{"formula": "Ru (ruthenium)", "sg": "Fm-3m, no. 225", "measured": "Ru (hexagonal, P63/mmc): Debye temperature 600 K (approximate)", "xc": "GFN1-xTB (tight binding)", "Debye temperature (elastic) [K]": 485.8}
{"formula": "Hg3Sb", "sg": "Pmmm", "xc": "r²SCAN", "near-Fermi-level density of states (DOS, window half-width ≈ 0.2 eV) [states/eV per atom]": 0.344, "mean Fermi velocity ⟨vF⟩ [10⁵ m/s]": 11.41}
{"formula": "MnP (manganese phosphide)", "sg": "P6_3/mmc, no. 194", "measured": "MnP (Pnma): ordered moment 1.3 μB (for Mn)", "xc": "LAK", "near-Fermi-level density of states (DOS, window half-width ≈ 0.2 eV) [states/eV per atom]": 0.479, "mean Fermi velocity ⟨vF⟩ [10⁵ m/s]": 4.527, "spin polarization near EF [%]": -38.21, "largest atomic spin magnetic moment [μB]": 2.971}
{"formula": "GaBP2", "sg": "P-4m2, no. 115", "xc": "PBE", "hole effective mass mh* harmonically averaged over directions [m0]": 0.245, "Hill shear modulus [GPa]": 82.02, "E_Hill [GPa]": 196.6, "single-crystal elastic constant C11 [GPa]": 222.1, "single-crystal elastic constant C12 [GPa]": 30.35}
{"formula": "BiSbSe2Te", "sg": "R3m, no. 160", "xc": "PBE+D3(BJ)", "single-crystal elastic constant C44 [GPa]": 31.32}
{"formula": "B20 manganese monosilicide", "sg": "P2_13, no. 198", "case": "(111) in-plane biaxial strain of +3%", "measured": "unstrained MnSi (P213): saturation moment per atom 0.2 μB (magnetization measurement)", "xc": "rSCAN", "magnetization M [μB/atom]": 1.03}
{"formula": "Ga2YLaO6", "sg": "P4/mmm, no. 123", "case": "pressurized to 2 GPa", "xc": "PBE", "atomic volume [Å3/atom]": 11.5}
{"formula": "Nb2S3Se", "sg": "P-6m2, no. 187", "case": "ordering with P-6m2 symmetry, 20% of pairs unlike", "xc": "PBE+D3(BJ)", "formation energy [eV/atom]": -1.08}
{"formula": "CoCuAl2", "sg": "R3m", "xc": "EAM (force field)", "remark": "doubtful: it relaxed to a cell whose proportions differ from the given one's by over 8%", "wavenumber of the lowest-lying optical phonon at the Brillouin zone centre (negative if imaginary) [1/cm]": 89.17}
{"formula": "rock-salt ScN", "sg": "Fm-3m", "xc": "TPSS", "near-Fermi-level density of states (DOS, window half-width ≈ 0.2 eV) [states/eV per atom]": 0.018}
{"formula": "TaNbN2", "sg": "Imm2", "case": "on the lattice of TaWN2", "xc": "SCAN", "near-Fermi-level density of states (DOS, window half-width ≈ 0.2 eV) [states/eV per atom]": 0.052}
{"formula": "CuAg2Sb", "sg": "P3m1, no. 156", "case": "pressurized to 2.5 GPa", "xc": "PBEsol+D3(BJ)", "near-Fermi-level density of states (DOS, window half-width ≈ 0.2 eV) [states/eV per atom]": 0.356}
{"formula": "Zr4Fe6AlSb", "sg": "P-3m1", "case": "no spin", "xc": "LDA", "near-Fermi-level density of states (DOS, window half-width ≈ 0.4 eV) [states/eV per atom]": 1.372, "relative energy vs. the run started from ferromagnetic order [meV per Fe atom]": 86.09}
{"formula": "AlGa2In2As5", "sg": "R3m, no. 160", "case": "+1% strain applied along the [11-20] axis", "xc": "PBEsol", "unit cell dimension c [Å]": 50.55, "crystal density [g/cm3]": 5.113, "average nearest-neighbor distance ⟨dNN⟩ [Å]": 2.487, "shortest As–X distance (X in the first shell) [Å]": 2.444, "distance from As to its farthest first-shell neighbor [Å]": 2.637, "mean lateral strain ε_lat [%]": -0.265}
{"formula": "Mn2CoNi", "sg": "P4/mmm", "xc": "MACE-MPA-0 (machine-learned potential)", "remark": "without LO-TO splitting", "highest optical phonon frequency at Γ [1/cm]": 264}
{"formula": "L10 CuNi", "xc": "PET-OMat-S (machine-learned potential)", "atomic volume [Å3/atom]": 11.2}
{"formula": "GeIn3SbS7", "sg": "P3m1, no. 156", "xc": "r²SCAN", "average electron effective mass [m0]": 0.48}
{"formula": "Si2CGe", "sg": "Cm", "case": "+1% biaxial strain in the (001) plane", "xc": "CHGNet 0.3.0 (machine-learned potential)", "remark": "doubtful: it relaxed to a cell whose proportions differ from the given one's by over 8%", "atomic volume [Å3/atom]": 15.0}
{"formula": "SnZnSc2", "sg": "P4/mmm, no. 123", "xc": "PW91+SOC", "calculated Eg [eV]": 0.00}
{"formula": "Pd2LaGe2", "sg": "I4/mmm, no. 139", "xc": "PBEsol", "atomic volume [Å3/atom]": 19.0}
{"formula": "AlSc4Y3N8", "sg": "Pmmm, no. 47", "xc": "r2SCAN+D3(BJ)", "atomic volume [Å3/atom]": 12.2}
{"formula": "CoAl3", "sg": "P4/mmm", "case": "+1.2% uniaxial strain along [100]", "xc": "PBE", "atomic volume [Å3/atom]": 14.3}
{"formula": "SnSi4C5", "sg": "R3m, no. 160", "xc": "PBE", "atomic volume [Å3/atom]": 11.6}
{"formula": "Li3Mn2La", "sg": "P6/mmm, no. 191", "case": "-2.4% strain applied along the [1-100] axis", "xc": "PET-OMat-S (machine-learned potential)", "atomic volume [Å3/atom]": 19.8}